Simulation summary

With HSEsol, we obtain for InGaAsSb in P3m1 (+0.75% biaxial strain in the (0001) plane) a calculated band gap of 0.00 eV. With GW (G₀W₀@PBE), we obtain for Ga3AlAs4 in P-4m2 (+2% biaxial strain in the (001) plane) a calculated minimum direct energy gap of 1.124 eV. As measured, Ga0.75Al0.25As (alloy, F-43m) has a band gap of 1.81 eV (film, 300 K, direct, reflectivity). Calculations on NiPdIr2Si4 in Pm with DFT-PBE yield an average volume per atom of 14.3 Å³ per atom. Calculations on α-BeI2 (+0.8% uniaxial strain along [001]) with PBE+D3(BJ) yield an average volume per atom of 33.5 Å³ per atom. When unstrained BeI2 (Ibam) is measured, the volume is 34.29 Å³/atom (diffraction). With DFT-PBEsol, we obtain for Si3GeSn2 in I-4m2 (at 3 GPa) a unit-cell parameter a of 4.078 Å, a unit cell dimension c of 17.33 Å, a ρ_calc of 4.543 g/cm3 and a mean nearest-neighbour distance of 2.480 Å. Calculations on ReNa2Cl6 in Fm-3m with DFT (r2SCAN) yield a hole conductivity effective mass (directional harmonic mean) of 1.559 m₀ and a maximum local spin moment of 2.469 μB. Calculations on wurtzite InSb in P63mc with PBE+D3(BJ) yield an E_f of -0.05 eV atom⁻¹. In experiments on InSb (F-43m), the formation enthalpy is -30.5 kJ/mol. Calculations on 6H-SiC in P63mc (started as P63mc (form 1)) with revPBE+D3(BJ) (remark: doubtful: it includes the strain energy of another functional's geometry) yield an E_f of -0.36 eV atom⁻¹. Measurements on SiC (P63mc) find a formation enthalpy of -65.2 kJ/mol (6H, 298 K).